compound, symmetry, case, functional, remark, result, expt.
HfIrSi2, No. 31, -, r2SCAN, -, λe-ph 0.815; conduction-electron mean free path at 300 K 2.508 nm, -
TiNb2N3, No. 8, -, r2SCAN, -, λe-ph 0.374; conduction-electron mean free path at 300 K 3.835 nm, -
TiWCu, No. 129, "+3.6% (110) biaxial strain, out-of-plane dimension fixed", r2SCAN, -, λe-ph 0.298; conduction-electron mean free path at 300 K 7.831 nm, -
VRh, No. 65, -, PBEsol, -, λe-ph 0.307; conduction-electron mean free path at 300 K 6.771 nm, -
B2 PdAl, No. 221, -, PBEsol, -, λe-ph 0.443; conduction-electron mean free path at 300 K 13.82 nm, -
TaW2MoAs4, Amm2, on the lattice of TaW2MoP4, PBEsol, -, λe-ph 0.263; conduction-electron mean free path at 300 K 9.248 nm, -
ordered Zr0.5Ti0.5N, No. 51, -, PBEsol, -, λe-ph 0.433; conduction-electron mean free path at 300 K 6.620 nm, -
Ta3W, No. 63, -, r2SCAN, -, λe-ph 0.572; conduction-electron mean free path at 300 K 5.625 nm, -
PtSi2, Pnnm, -, r2SCAN, -, λe-ph 0.417; conduction-electron mean free path at 300 K 7.567 nm, -
TaW, No. 67, -, r2SCAN, -, λe-ph 0.405; conduction-electron mean free path at 300 K 9.820 nm, -
Ta2WN3, No. 8, -, r2SCAN, -, λe-ph 0.704; conduction-electron mean free path at 300 K 4.048 nm, -
TaRuIrCu, No. 47, -, r2SCAN, -, λe-ph 0.400; conduction-electron mean free path at 300 K 4.697 nm, -
MgNi2Al, Fm-3m, -, PBEsol, doubtful: two programs disagree under PBEsol, λe-ph 0.209, -
CaLuGaSi, No. 38, -, r2SCAN, -, λe-ph 0.494; conduction-electron mean free path at 300 K 3.504 nm, -
L12 LaSn3, -, -, PBEsol, -, λe-ph 0.833; conduction-electron mean free path at 300 K 5.332 nm, "electron–phonon coupling constant = 0.8 (by McMillan's formula, experimental value quoted from Toxen et al.)"
TaMoW2, Fm-3m, on the lattice of TaNbW2, PBEsol, -, λe-ph 0.274; conduction-electron mean free path at 300 K 17.83 nm, -
TiVGe2Si2, F222, -, r2SCAN, -, λe-ph 0.215; conduction-electron mean free path at 300 K 13.68 nm, -
Y2Si3, No. 43, fixed Sc2Si3 cell, r2SCAN, -, λe-ph 0.226; conduction-electron mean free path at 300 K 10.33 nm, -
rocksalt TiN, No. 225, +3.6% [001]/[110] shear strain, PBEsol, -, λe-ph 0.670; conduction-electron mean free path at 300 K 4.374 nm, -
VIr3, Pm-3m, -, PBEsol, -, λe-ph 0.277; conduction-electron mean free path at 300 K 10.54 nm, -
Ti3W, No. 71, -, r2SCAN, -, λe-ph 1.052; conduction-electron mean free path at 300 K 1.660 nm, -
Mo2PtRh, No. 25, -, r2SCAN, -, λe-ph 0.366; conduction-electron mean free path at 300 K 8.611 nm, -
NbVB2, No. 38, -, r2SCAN, -, λe-ph 0.239; conduction-electron mean free path at 300 K 13.09 nm, -
TiNbNi, No. 46, -, r2SCAN, -, λe-ph 0.643; conduction-electron mean free path at 300 K 1.878 nm, -